Simulation summary

r²SCAN gives LaNiAuGa in R3m (remark: without LO-TO splitting) a maximum zone-center phonon frequency (no LO-TO splitting) of 206 cm⁻¹.
GGA-PBEsol predicts that MgSO4 in I-4 (-0.5% uniaxial strain along [001]) (remark: without LO-TO splitting) has a maximum zone-center phonon frequency (no LO-TO splitting) of 1112 cm⁻¹. Measurements on unstrained MgSO4 (Pnma) find a highest zone-centre phonon of 1256 cm⁻¹ (powder, Raman spectroscopy).
GGA-PBEsol predicts that ordered Mg0.5Zn0.5O in P4/mmm (remark: without LO-TO splitting) has a maximum zone-center phonon frequency (no LO-TO splitting) of 497 cm⁻¹.
GGA-PBEsol predicts that LiLa2CuO2S2 in P-4m2 (-0.8% biaxial strain in the (100) plane) (remark: without LO-TO splitting) has a maximum zone-center phonon frequency (no LO-TO splitting) of 485 cm⁻¹.
SevenNet-0 (machine-learned potential) predicts that Mg2CdHgTe4 in Pm (remark: without LO-TO splitting) has a maximum zone-center phonon frequency (no LO-TO splitting) of 235 cm⁻¹.
MACE-MPA-0 (machine-learned potential) gives AlB2P2As in Imm2 (remark: without LO-TO splitting) a maximum zone-center phonon frequency (no LO-TO splitting) of 484 cm⁻¹.
r2SCAN+rVV10 gives 2H-WSe2 in P63/mmc (remark: without LO-TO splitting) a maximum zone-center phonon frequency (no LO-TO splitting) of 310 cm⁻¹. Measurements on WSe2 (P63/mmc) find a highest zone-centre phonon of 310 cm⁻¹ (resonant Raman scattering).
r2SCAN+D3(BJ) gives Mg6ZrO8 in Fm-3m (remark: without LO-TO splitting) a maximum zone-center phonon frequency (no LO-TO splitting) of 694 cm⁻¹.